Computed values

SevenNet-0 (machine-learned potential) gives NbMoCo10 (#148) a volume of 12 Å³/atom.
optB88-vdW gives dhcp Al a volume of 17 Å³/atom. As measured, Al (Fm-3m) has a volume of 16.41 Å³/atom (diffraction).
DFT (PBE) predicts that TiNbSi4 (#38) has a volume of 15 Å³/atom.
DFT (PBEsol) predicts that SnSi2O6 (#5) has a volume of 14 Å³/atom.
PET-OMat-S (machine-learned potential) gives Ru3Cu (#187) a volume of 14 Å³/atom.
DFT (PBEsol) predicts that MnTe (#119) has a volume of 29 Å³/atom. Experiment gives MnTe (P63/mmc) a volume of 25.70 Å³/atom (300 K, diffraction).
PET-OMAD-S (machine-learned potential) gives Zr4CN3 (#65) (-2% [001] uniaxial strain) a volume of 12 Å³/atom.
MACE-MPA-0 (machine-learned potential) predicts that In2BP3 (#156) has a volume of 22 Å³/atom.